Calculated properties

[PBE] Li2Bi (space group No. 227): average volume per atom = 21.3 A^3/atom
[PET-MAD-S 1.6 (machine-learned potential)] α-quartz silicon dioxide (space group No. 154): average volume per atom = 12.7 A^3/atom [experiment: volume = 12.56 Å³/atom (diffraction)]
[r²SCAN] LiAg3 (space group No. 194): average volume per atom = 16.6 A^3/atom
[PBEsol] TaNbB2 (space group No. 38), +2% uniaxial strain along [100]: average volume per atom = 11.3 A^3/atom
[optB88-vdW] chalcopyrite CdSnSb2: average volume per atom = 36.9 A^3/atom
[PBEsol] Ge2SnSiO8 (space group No. 6), -1% biaxial strain in the (001) plane: average volume per atom = 9.6 A^3/atom
[MACE-MPA-0 (machine-learned potential)] Na2ZnSiO4 (sodium zinc orthosilicate) (space group No. 7), +2.4% biaxial strain in the (001) plane: average volume per atom = 13.4 A^3/atom [experiment: unstrained Na2ZnSiO4 (Pc): volume = 12.51 Å³/atom (diffraction)]
[PBEsol] Hf3TiW8 (space group No. 160), +1.6% uniaxial strain along [0001]: average volume per atom = 17.9 A^3/atom
[PET-OMat-S+D3(BJ) (machine-learned potential)] TaNbO5 (space group No. 107): average volume per atom = 19.3 A^3/atom
[MEAM (force field)] NiPt (space group No. 156), -1.6% biaxial strain in the (11-20) plane: average volume per atom = 13.0 A^3/atom
[WC] alumotantite (aluminium tantalate): average volume per atom = 10.0 A^3/atom [experiment: volume = 10.06 Å³/atom (diffraction)]
[r²SCAN] LuBiTi2O6 (space group No. 123): average volume per atom = 11.9 A^3/atom
[PBE] CoCuPt (space group No. 194): average volume per atom = 13.3 A^3/atom
[PW91] MnPd (space group No. 166) (remark: not the ground state): average volume per atom = 15.3 A^3/atom [experiment: MnPd (P4/mmm): volume = 14.84 Å³/atom (diffraction)]
[PBEsol] Na2MoO3 (space group No. 12): average volume per atom = 11.1 A^3/atom
[PET-OMat-S (machine-learned potential)] La2CoSnO6 (space group No. 123), at 6 GPa: average volume per atom = 12.6 A^3/atom